{"compound": "CuInW2O8", "space_group": "C2/c, no. 15", "system": "-2.4% biaxial strain in the (100) plane", "method": "PET-OMAD-S (machine-learned potential)", "cell volume per atom [Å^3/atom]": 11.3, "measured": "unstrained CuInW2O8 (C2/c): volume 11.68 Å³/atom (diffraction)"}
{"compound": "V2MnFe", "space_group": "P4/mmm, no. 123", "method": "DFT-LDA", "remark": "doubtful: it includes the strain energy of another functional's geometry", "formation energy [eV per atom]": -0.24}
{"compound": "sodium bismuth fluoride (NaBiF4)", "space_group": "R-3m, no. 166", "method": "rev-vdW-DF2", "calculated band gap [eV]": 4.57}
{"compound": "4H-silicon", "space_group": "P63/mmc, no. 194", "method": "PET-OMat-S (machine-learned potential)", "C44 [GPa]": 57.95, "Poisson's ratio (Hill)": 0.213, "theoretical Vickers hardness (H_v, empirical model) [GPa]": 9.660, "polycrystalline longitudinal elastic wave velocity v_l [km s⁻¹]": 8.762, "transverse wave speed c_T in a polycrystalline solid [km s⁻¹]": 5.293, "Debye temperature from elastic constants [K]": 637.3, "measured": "Si (Fd-3m): transverse speed of sound 5.35 km/s (298 K, isotropic average from elastic moduli); Si (amorphous): Poisson's ratio 0.22 (298 K); Si (diamond structure, Fd-3m): longitudinal speed of sound 8433 m/s, or 8.433 km/s; Si (diamond, Fd-3m): Knoop hardness 1150 kgf/mm² (300 K), Debye temperature 658 K"}
{"compound": "ordered Hf0.5Zr0.5O2", "space_group": "C2/c, no. 15", "method": "MACE-MPA-0 (machine-learned potential)", "energy relative to the ordered Pmmn structure [meV atom⁻¹]": -1.259}
{"compound": "Mo3Al", "space_group": "Fm-3m", "method": "LAK", "near-Fermi-level density of states (DOS, window half-width ≈ 0.2 eV) [states/eV per atom]": 0.830, "mean Fermi speed [10⁵ m/s]": 4.236}
{"compound": "tungsten telluride (WTe2)", "system": "2D sheet, +0.8% uniaxial strain in its plane, at right angles to a shortest lattice vector", "method": "r²SCAN+rVV10", "E_strain [meV atom⁻¹]": 0.647, "in-plane uniaxial stress (+ tensile, − compressive) [N/m]": 0.737}
{"compound": "NbW2", "space_group": "I4/mmm", "system": "-1.6% biaxial strain in the (001) plane", "method": "DFT (PBEsol)", "near-Fermi-level density of states (DOS, window half-width ≈ 0.2 eV) [states/eV per atom]": 0.418}
{"compound": "ordered Ta1.5Nb0.5O5", "space_group": "Pm, no. 6", "method": "DFT-LDA", "harmonic mean of the directional hole effective masses [m_0]": 1.986}
{"compound": "trigonal Te", "space_group": "P3121", "system": "+2.4% biaxial strain in the (0001) plane, other dimensions held", "method": "r²SCAN+D3(BJ)-ATM", "remark": "without LO-TO splitting", "ω_max(Γ) [cm-1]": 143, "measured": "unstrained Te (crystalline tellurium, P3121): highest zone-centre phonon 142 cm⁻¹ (Raman scattering)"}
{"compound": "IrAl2", "space_group": "P4/mmm, no. 123", "system": "+3% biaxial strain in the (001) plane", "method": "MACE-MPA-0 (machine-learned potential)", "E_strain [meV atom⁻¹]": 30.80, "average in-plane stress (tensile positive) [GPa]": 9.092}
{"compound": "TiMo2N3", "space_group": "P-3m1, no. 164", "system": "+2.25% shear strain between [0001] and [11-20]", "method": "PET-OMat-S (machine-learned potential)", "E_strain [meV atom⁻¹]": 3.717, "shear stress [GPa]": 5.264}
{"compound": "AgCu2Al", "space_group": "F-43m, no. 216", "method": "SevenNet-0 (machine-learned potential)", "cell volume per atom [Å^3/atom]": 13.9}
{"compound": "Li2Y", "space_group": "Fd-3m, no. 227", "method": "DFT (PBEsol)", "near-Fermi-level density of states (DOS, window half-width ≈ 0.2 eV) [states/eV per atom]": 0.864}
{"compound": "CdSnGe2O7", "space_group": "C2, no. 5", "system": "-2.4% biaxial strain in the (001) plane", "method": "DFT (PBEsol)", "cell volume per atom [Å^3/atom]": 12.7}
{"compound": "Ni2P2S3Se3", "space_group": "R3", "method": "hybrid DFT (HSE06)", "calculated smallest direct gap [eV]": 2.615, "largest on-site spin moment [μB]": 1.469}
{"compound": "K2PtBr4", "space_group": "P4/mmm", "method": "PET-OMat-S (machine-learned potential)", "lowest Γ-point phonon frequency excluding acoustic modes (imaginary reported as negative) [cm-1]": 39.63}
{"compound": "wurtzite indium(III) nitride", "space_group": "P63mc, no. 186", "system": "-0.75% biaxial strain in the (0001) plane", "method": "LAK", "E_strain [meV atom⁻¹]": 1.512, "average in-plane stress (tensile positive) [GPa]": -1.913}
{"compound": "PbZnSSe", "space_group": "R3m", "method": "HSE06@PBE", "calculated band gap [eV]": 1.62}
{"compound": "Pb2ZnSSe2", "space_group": "I-4m2, no. 119", "method": "DFT (PBE)", "remark": "without LO-TO splitting", "ω_max(Γ) [cm-1]": 224}
{"compound": "ScB7N8", "space_group": "Imm2, no. 44", "method": "vdW-DF", "remark": "doubtful: it includes the strain energy of another functional's geometry", "formation energy [eV per atom]": -0.93}
{"compound": "BaCaLuAsO6", "space_group": "P42/mmc, no. 131", "system": "+2% biaxial strain in the (001) plane", "method": "HSE06@PBE", "calculated smallest direct gap [eV]": 4.528}
{"compound": "Nb3AsP2", "space_group": "Cm", "system": "+2% biaxial strain in the (010) plane, other dimensions held", "method": "DFT (r2SCAN)", "remark": "doubtful: the average over energy may be far from the value at the Fermi level itself, and can even change the other way", "near-Fermi-level density of states (DOS, window half-width ≈ 0.4 eV) [states/eV per atom]": 0.278}
{"compound": "zinc-blende AlP", "space_group": "F-43m", "method": "DFT (PBEsol)", "harmonic mean of the directional hole effective masses [m_0]": 0.343}